DFT results

Within PBE+D3, L10 iron platinum is found to have a v_L of 4.89 km s⁻¹, a shear wave velocity of 2.68 km s⁻¹ and a θ_Debye of 371 K. In experiments on FePt (L1_0, P4/mmm), the Debye temperature is 340 K (correlated Debye model).
Within revPBE+D3, N₆H₂₄Sb₄S₃O₁₂F₁₂ [P3] is found to have a calculated E_gap of 4.2 eV.
Within HSE06, chalcopyrite ZGP [I-42d] (remark: of the electrons alone, at long wavelengths) is found to have a refractive index of 3.10 and a double refraction of 0.0340. Experimentally, it has a refractive index of 3.09 (chalcopyrite) and a size of the birefringence of 0.04 (at 10600 nm).
rock-salt barium monoselenide was studied in HSE06 (remark: without LO-TO splitting), where its highest-frequency Γ mode without LO–TO splitting equals 105 1/cm. In experiments on it, the highest zone-centre phonon is 100 cm⁻¹ (infrared reflection TO mode).
niobium triselenide [P2₁/m] was studied in OFR2, where its net magnetization equals 0.0 μB/atom.
Within HSE06+D3, AuSrSi₃ [I4mm] is found to have a ΔH_f of -0.4 eV atom⁻¹.
yttrium disilicide [P6/mmm] was studied in SCAN, where its ΔH_f equals -0.5 eV atom⁻¹.
Within vdW-DF-cx, stephanite (Ag₅SbS₄) is found to have a cell length a of 7.777 Å, a lattice parameter b of 12.287 Å and a c of 8.356 Å. Experiment gives it a = 7.84, b = 12.47, c = 8.54 Å (diffraction, on the paper's own axes).